Calculated properties

Within hybrid DFT (HSE06), BaCa₂Br₆ [P3̄1m] is found to have a calculated smallest valence-to-conduction band separation at the same k-point of 5.96 eV.
A dilute Mo solute in Hf4ZrC5 [I4/m] was studied in DFT (r2SCAN), where its solution energy of Mo equals 0.04 eV, its Mo dissolution enthalpy under solute-saturated conditions equals 0.43 eV and its change in supercell volume due to one Mo atom equals -6.8 Å³.
Y₂Mo₄O₁₅ [P2₁/c] was studied in hybrid DFT (HSE06), where its calculated bandgap energy equals 4.95 eV. Experiment gives Y2Mo4O15 (P21/c) an optical gap of 3.5 eV (roughly, from a Tauc plot for an indirect gap, at an unstated temperature, by diffuse reflectance, on a powder).
Within DFT (r2SCAN), Mg₆Ni₁₆Si₇ [Fm3̄m] is found to have a net magnetization of 0.00 μB per atom.
Within DFT (r2SCAN), Si₆₄O [R3̄m] is found to have a density ρ of 2.31 g/cm3 and a cohesive energy per atom of 4.68 eV atom⁻¹.
Within DFT (r2SCAN), Mo₃NiB₃ [Cmcm] is found to have a ΔH_f of -0.52 eV atom⁻¹.
Within DFT (r2SCAN), La2SnO [P4/nmm] is found to have a density ρ of 6.42 g/cm3, a signed distance to the hull of all other phases (positive above) of -6 meV/atom, a cohesive energy per atom of 5.57 eV atom⁻¹ and a D(E_F) of 0.28 per eV per atom.
A Cl dopant on a Se site (Cl_{Se}) in MoSeS [P3̄m1] was studied in the study of a defect in HSE06 (with r2SCAN+rVV10's lattice and size correction), where its donor level below the CBM (HSE06) equals 0.63 eV, its HSE06 defect acceptor level above the VBM equals 1.27 eV and its HSE06-calculated depth ΔE of the deepest defect level from the closer of E_c and E_v equals 0.63 eV.
Within an estimate of Ce³⁺'s light (r2SCAN+U ΔSCF and a learned potential's force constants), Ca₃MgTe₄ [Cmmm] is found to have an estimated Stokes shift of the Ce³⁺ emission of 0.14 eV and a predicted full width at half maximum of each of the two Ce³⁺ emission sub-bands at 300 K of 142 meV.
Within DFT (r2SCAN), the H interstitial (Hᵢ) in YPdZn [Pnma] is found to have a binding energy (BE) of one additional H atom of 0.13 eV, a volume change on inserting one H atom of 3.2 Å³ and a change in total magnetic moment of the cell on adding one H atom of 0.00 μB.
The Cl interstitial (Clᵢ) in zinc-blende GaN [F4̄3m] was studied in the study of a defect (r2SCAN, against HSE06's band edges), where its defect formation energy E_f (E_F at midgap, most favorable chemical potentials) equals 8.10 eV and its interstitial E_f at E_F = E_g/2 (elemental chemical potential) equals 6.41 eV.
The (100) surface of Cr3Ir7 [Amm2] was studied in DFT (r2SCAN), where its surface energy γ equals 2.48 J/m².
Within HSE06 (on a learned potential's structures, which DFT didn't relax again where its forces were small, with any size correction from that potential's own relaxations, and in HSE06's lattice), rutile TiO2 [P42/mnm] is found to have a HSE06 migration barrier of interstitial H along the lowest-energy path of 0.72 eV.
Within DFT (r2SCAN), Ta₃W₅ [Im3̄m] is found to have a net magnetization of 0.00 μB per atom.
The (121) surface of MgPdAl [Imma] was studied in DFT (r2SCAN), where its WF equals 4.18 eV.
Within DFT (r2SCAN), HgNi3O6 [C2/m] is found to have a cell volume per atom of 12.2 Å3/atom.